Simulation summary

Experimentally, ThSi (Pnma) has a volume of 24.08 Å³/atom (diffraction). With PBEsol, at 300 K with vibrations, we obtain for FeB-type thorium monosilicide a volume at 300 K with vibrations by PBEsol of 23.73 Å³ per atom.

With PBEsol, at 300 K with vibrations, we obtain for Au4Hg2MgPr2 in R-3m, no. 166 a volume at 300 K with vibrations by PBEsol of 22.42 Å³ per atom.

Calculations on BHf2N in R3m, no. 160 with PBEsol, at 300 K with vibrations yield a volume at 300 K with vibrations by PBEsol of 12.27 Å³ per atom.

Calculations on LaRu2P2 in I4/mmm with PBEsol, at 300 K with vibrations yield a volume at 300 K with vibrations by PBEsol of 17.18 Å³ per atom.

With PBEsol, at 300 K with vibrations, we obtain for Ac4Pb3 in I-43d, no. 220 a volume at 300 K with vibrations by PBEsol of 37.75 Å³ per atom.

With PBEsol, at 300 K with vibrations, we obtain for CaOsSi3 in I4mm, no. 107 a volume at 300 K with vibrations by PBEsol of 17.37 Å³ per atom.

Calculations on V14OsSb in Pm-3m with PBEsol, at 300 K with vibrations yield a volume at 300 K with vibrations by PBEsol of 13.53 Å³ per atom.

Calculations on Mg3ZrHg5 in I4mm with PBEsol, at 300 K with vibrations yield a volume at 300 K with vibrations by PBEsol of 20.79 Å³ per atom.

In the lab, NbO (Pm-3m) shows a volume of 12.44 Å³/atom (diffraction). Calculations on NbO (niobium(II) oxide) in Pm-3m, no. 221 with PBEsol, at 300 K with vibrations yield a volume at 300 K with vibrations by PBEsol of 12.37 Å³ per atom.

Calculations on Nb5Sb2Te2 in C2/m, no. 12 with PBEsol, at 300 K with vibrations yield a volume at 300 K with vibrations by PBEsol of 21.18 Å³ per atom.

Calculations on filled skutterudite As12LaRu4 with PBEsol, at 300 K with vibrations yield a volume at 300 K with vibrations by PBEsol of 18.17 Å³ per atom.

As measured, LaNi5P3 (Cmcm) has a volume of 13.62 Å³/atom (diffraction). With PBEsol, at 300 K with vibrations, we obtain for LaNi5P3 in Cmcm, no. 63 a volume at 300 K with vibrations by PBEsol of 13.29 Å³ per atom.